First-principles data

orthorhombic ordered Mg0.5Cd0.5Se0.25Te0.75 (Fmm2, orthorhombic), under biaxial strain of +2.4% in the (001) plane, other dimensions fixed
functional: HSE06@PBE
calculated minimum direct band gap: 1.994 eV

trigonal ordered Hf1.5Zr1.5C2 (P3m1, trigonal), keeping the Hf3Ti3C4 lattice
functional: r2SCAN+rVV10
density of electronic states g(E) within roughly 0.2 eV on either side of the Fermi level: 0.198 states/eV per atom

rhombohedral BiGaN2 (R-3m, rhombohedral)
functional: GGA-PBEsol
cell volume per atom: 12.9 Å³ per atom

NaBe3MnF9 (P-6c2)
functional: r2SCAN meta-GGA
maximum local spin moment: 4.650 μB

Rb5CuSe3 (P-62m), +3% biaxial strain in the (11-20) plane
functional: r2SCAN meta-GGA
m_e*: 0.28 m_0

In2Al2BN5 (R3m)
functional: GGA-PBE
crystallographic density D_x: 5.133 g/cm^3
mean nearest-neighbour distance: 1.844 Å
cell parameter a: 3.204 Å
unit cell dimension c: 39.79 Å
mean distance between the indium site and the 4 closest atoms: 2.110 Å

trigonal ordered In0.5Al0.5N (P3m1, trigonal), +0.5% biaxial strain parallel to (0001)
functional: rSCAN
calculated band gap E_g: 1.39 eV
experiment: In0.5Al0.5N (alloy, wurtzite, P63mc): optical gap 2.56 eV (film, sputtered on sapphire, degenerate n-type 10^20-10^21 cm-3, Burstein-Moss shifted)

monoclinic Ga2NP (Pm, monoclinic), under biaxial strain of +2% in the (100) plane, other dimensions fixed
functional: MACE-MPA-0+D3(BJ) (machine-learned potential)
E_strain: 6.991 meV/atom
half-trace of the in-plane stress tensor (compression negative): 3.519 GPa

monoclinic Ni2P3O10 (P2_1/m, monoclinic)
functional: PBE+U
cell parameter a: 4.688 Å
unit cell dimension b: 8.409 Å
unit cell dimension c: 9.011 Å
angle β between the conventional lattice vectors a and c: 98.20 degrees

monoclinic AlAg (C2/m, monoclinic), +0.5% biaxial strain parallel to (100)
functional: GGA-PBE
cell volume per atom: 17.0 Å³ per atom
experiment: unstrained AlAg (R-3m): volume 17.18 Å³/atom (diffraction)

TaAl5 (R-3c)
functional: DFT-LDA
cell volume per atom: 15.6 Å³ per atom

LiPdO6Cl (P312)
functional: GGA-PBE
crystallographic density D_x: 4.176 g/cm^3
mean nearest-neighbour distance: 1.804 Å
cell parameter a: 4.877 Å
unit cell dimension c: 4.726 Å
mean distance between the palladium site and the 6 closest atoms: 1.988 Å

tetragonal Mg3SSe2 (I-4m2, tetragonal)
functional: PW91
m_e*: 0.21 m_0

rhombohedral InBP2 (R3m, rhombohedral), +1% biaxial strain parallel to (0001)
functional: PBE+D3
remark: doubtful: the gap is so narrow that the bands may be crossed or inverted
calculated minimum direct band gap: 0.185 eV

MgCdS2 (R3m), -2% biaxial strain in the (0001) plane
functional: GGA-PBE
cell volume per atom: 23.9 Å³ per atom

Ni3Sn2Bi2 (Cm), -2% biaxial strain in the (010) plane
functional: GGA-PBEsol
cell volume per atom: 18.5 Å³ per atom

monoclinic ordered GaP0.5As0.5 (Pm, monoclinic), Pm ordering, 44% unlike pairs
functional: GFN1-xTB (tight binding)
cell volume per atom: 23.2 Å³ per atom

Cu2SnGeO6 (R3)
functional: GGA-PBEsol
cell parameter a: 5.113 Å
unit cell dimension c: 13.66 Å
crystallographic density D_x: 6.675 g/cm^3
mean nearest-neighbour distance: 1.954 Å

brookite (TiO2), -0.5% biaxial strain parallel to (001)
functional: GGA-PBEsol
longest O bond length in the first coordination shell: 2.058 Å

TlIn3SbBi3 (Amm2), +3% biaxial strain in the (001) plane
functional: MACE-MPA-0 (machine-learned potential)
E_strain: 6.207 meV/atom
half-trace of the in-plane stress tensor (compression negative): 1.087 GPa

c-TiS2
functional: GGA-PBE
cell volume per atom: 19.7 Å³ per atom
experiment: TiS2 (C2/m): volume 39.12 Å³/atom (diffraction)

trigonal ordered HfS1.75Se0.25 (P3m1, trigonal), -0.75% biaxial strain parallel to (0001)
functional: revPBE
calculated minimum direct band gap: 0.948 eV

rhombohedral ordered In0.2Al0.8P (R3m, rhombohedral), uniaxial strain ε = -2% along [0001]
functional: GGA-PBE
lowest zone-centre optic mode frequency (negative when imaginary): 52.54 cm⁻¹

body-centered cubic Rb
functional: optB88-vdW
cell volume per atom: 71.1 Å³ per atom
experiment: volume 88.23 Å³/atom (77 K, diffraction)

TmFeB4 (Pbam)
functional: GGA-PBE
formation enthalpy: -0.65 eV/atom

tetragonal CoGa3 (P4_2/mnm, tetragonal), uniaxial strain ε = +1% along [100]
functional: GGA-PBE
density of electronic states g(E) within roughly 0.4 eV on either side of the Fermi level: 0.392 states/eV per atom
E_strain: 0.798 meV/atom
uniaxial stress σ (positive in tension): 1.602 GPa

orthorhombic InGaAlN3 (Cmc2_1, orthorhombic)
functional: MACE-MPA-0 (machine-learned potential)
remark: without LO-TO splitting
highest phonon wavenumber at q = 0 (without LO–TO splitting): 716 cm⁻¹

monoclinic ordered Hf0.5Zr0.5N (Cm, monoclinic)
functional: SevenNet-l3i5 (machine-learned potential)
G_VRH: 122.8 GPa
polycrystalline Young's modulus (Hill): 317.1 GPa
ω_max(Γ) of the simulation cell: 502.4 cm⁻¹
ΔE relative to the C2/m ordered structure (50% unlike pairs): -0.454 meV/atom
VRH Poisson's ratio: 0.291
speed of sound (longitudinal, polycrystalline): 6.349 km s⁻¹

rhombohedral Ti3Ta2Nb2N7 (R3m, rhombohedral)
functional: PET-OMAD-S (machine-learned potential)
remark: without LO-TO splitting
highest phonon wavenumber at q = 0 (without LO–TO splitting): 610 cm⁻¹

orthorhombic Pb4Zr2Sb2O13 (Imm2, orthorhombic), -3.6% uniaxial deformation along [100], cell otherwise fixed
functional: r2SCAN meta-GGA
E_strain: 17.11 meV/atom
uniaxial stress σ (positive in tension): -10.45 GPa

YGa2AlP4 (Pm)
functional: MACE-MPA-0 (machine-learned potential)
formation enthalpy: -0.55 eV/atom

monoclinic Mn3Nb2O8 (C2/c, monoclinic)
functional: PBE+U
total magnetic moment per atom: 0.00 μB per atom